Computed values

Mg3SeTe2 (C2/m, monoclinic) was studied in DFT (PBEsol), where its formation energy equals -0.95 eV/atom.
Experimentally, Si3N4 (P63/m) has a formation enthalpy of -828 kJ/mol (powder, 298.15 K, fluorine combustion calorimetry). Within DFT (PBEsol), β-Si3N4 (P63/m) (started as P63/m) is found to have a formation energy of -1.26 eV/atom.
Within DFT (PBEsol), Sr2PbHfO6 (Fm-3m, cubic) is found to have a formation energy of -2.57 eV/atom.
Within DFT (PBEsol), V4AlC3 MAX phase (P6_3/mmc, hexagonal) is found to have a formation energy of -0.60 eV/atom.
WHfSSe3 (P3m1) was studied in DFT (r2SCAN) (remark: doubtful: it includes the strain energy of another functional's geometry), where its formation energy equals -0.92 eV/atom.
RbNaMg2F6 (P4/mmm) was studied in PET-MAD-S 1.6 (machine-learned potential), where its formation energy equals -3.52 eV/atom.
Within PET-OMat-S (machine-learned potential), CuPt7 (Fm-3m, cubic) is found to have a formation energy of -0.07 eV/atom.
HfZrNb2O8 (P422, tetragonal) was studied in SevenNet-l3i5 (machine-learned potential), where its formation energy equals -2.83 eV/atom.